Within GGA-PBEsol, Sn3C2Si3 in P3m1 is found to have a lowest optical phonon at the zone centre (negative if imaginary) of -32.73 cm⁻¹.
Within WC, ZrTi3Si4 in Cm is found to have a density of states within about 0.2 eV of the Fermi level of 0.382 states/eV per atom.
Hf5BN4 in I4/m (at 1.5 GPa) was studied in HSEsol, where its density of states within about 0.2 eV of the Fermi level equals 0.208 states/eV per atom.
Within r2SCAN+rVV10, ScLaNi4 in F-43m is found to have a formation energy of -0.3 eV/atom.
Cs2KTlF4 in Cm was studied in GGA-PBEsol, where its bulk modulus equals 18 GPa.
RbHgBiBr5Cl in P1 was studied in LAK, where its theoretical band gap equals 3.0 eV.
Within LDA, Cd5SSe4 in R3m is found to have a lowest optical phonon at the zone centre (negative if imaginary) of 22.17 cm⁻¹.
Within HSE06, SnGe in P3m1 (remark: without LO-TO splitting) is found to have a highest zone-center phonon of 245 cm-1.
Within GGA-PBEsol, LiGaSn in Fmmm is found to have a density of states within about 0.2 eV of the Fermi level of 0.320 states/eV per atom, a Drude plasma energy (mean over directions) of 4.934 eV and a resistivity times mean free path, ρλ (mean over directions) of 16.86 10⁻¹⁶ Ω m².
Within EAM (force field), Ti2PtAl3 in Cmmm (remark: doubtful: it relaxed to a cell whose proportions differ from the given one's by over 8%) is found to have a shear modulus (Hill average) of 29.88 GPa, a Young's modulus (Hill average) of 82.11 GPa, a Poisson's ratio (Hill average) of 0.374, a longitudinal speed of sound in a polycrystal of 4.873 km/s, a transverse speed of sound in a polycrystal of 2.188 km/s and an elastic Debye temperature of 288.7 K.
Within GGA-PBEsol, LaBiO2Se in I4mm is found to have a lowest optical phonon at the zone centre (negative if imaginary) of 65.50 cm⁻¹.
Pb2Sb2O4IBr in Pm was studied in LDA (remark: doubtful: it relaxed to a cell whose proportions differ from the given one's by over 8%), where its electron effective mass equals 0.85 m_e.
Within LDA, K2HSCl in P2_1/m (on the lattice of K2HSBr) is found to have a theoretical band gap of 3.3 eV.
Zn2OS in Pmmn was studied in GGA-PBEsol, where its hole mass (harmonic mean over directions) equals 0.560 m_e and its highest zone-centre vibration of the computed cell equals 512.8 cm⁻¹.
Ag3PO4 in P-3m1 (+0.5% uniaxial strain along [11-20]) was studied in GGA-PBEsol, where its lowest optical phonon at the zone centre (negative if imaginary) equals 35.86 cm⁻¹.
Ta4Nb in R-3m was studied in r²SCAN, where its volume equals 18 Å³/atom.
When unstrained Ti6O (P-31m) is measured, the volume is 15.43 Å³/atom (diffraction). Within HSE06, Ti6O in P-31m (+1.2% uniaxial strain along [0001]) is found to have a volume of 15 Å³/atom.
infinite-layer CaCuO2 was studied in LDA, where its volume equals 11 Å³/atom.
Within GGA-PBEsol, WRhCu4 in F-43m is found to have a resistivity at 300 K of 66 μΩ cm.
Within HSE06, Sr2AuO2Cl in R-3m is found to have a theoretical smallest direct gap of 3.902 eV.
CoIrF6 in R-3 (at 3 GPa) was studied in r²SCAN, where its theoretical band gap equals 0.0 eV.
NiAu5Pd2 in C222 was studied in vdW-DF-cx, where its density of states within about 0.4 eV of the Fermi level equals 0.880 states/eV per atom.
Cu2NiSiO4 in P2/m was studied in PBEsol+U, where its largest spin moment on one atom equals 1.718 μB.
Within MACE-MPA-0 (machine-learned potential), InGa3Ge4O14 in R-3m is found to have a shear modulus (Hill average) of 49.69 GPa, a Young's modulus (Hill average) of 136.3 GPa, a highest zone-centre vibration of the computed cell of 828.8 cm⁻¹, a Poisson's ratio (Hill average) of 0.372, a longitudinal speed of sound in a polycrystal of 6.266 km/s and a transverse speed of sound in a polycrystal of 2.829 km/s.
Within PET-MAD-S 1.6 (machine-learned potential), Na4BaP2 in R-3m is found to have a formation energy of -0.7 eV/atom.
Within MACE-MPA-0 (machine-learned potential), Zn2Ni3As in R-3m is found to have a lowest optical phonon at the zone centre (negative if imaginary) of -52.52 cm⁻¹.
Experimentally, Mg2SiO4 (Pnma) at ambient pressure has a volume of 10.36 Å³/atom (295 K, diffraction). magnesium orthosilicate in Cmc2_1 (at 20 GPa) was studied in LDA, where its volume equals 8 Å³/atom.
Zn7Se4S2Te in Cm (+5.4% shear strain between [001] and [010]) was studied in GLLB-SC, where its theoretical smallest direct gap equals 1.580 eV.
Within GGA-PBEsol, K2CaTiS4 in P2/m is found to have a volume of 23 Å³/atom.
double half-Heusler Ti2Ni2InSb was studied in WC (remark: doubtful), where its electron effective mass equals 0.74 m_e.
Within PET-MAD-S 1.6+D3(BJ) (machine-learned potential), Ba2Ag2SeTeBr2 in P4mm is found to have a shear modulus (Hill average) of 15.55 GPa, a Young's modulus (Hill average) of 40.53 GPa, an elastic constant C11 of 57.45 GPa, an elastic constant C12 of 26.25 GPa, an elastic constant C13 of 26.61 GPa and an elastic constant C33 of 40.28 GPa.
BiAlS3 in P2_1/m was studied in r2SCAN-L (remark: doubtful: it includes the strain energy of another functional's geometry), where its formation energy equals -0.8 eV/atom.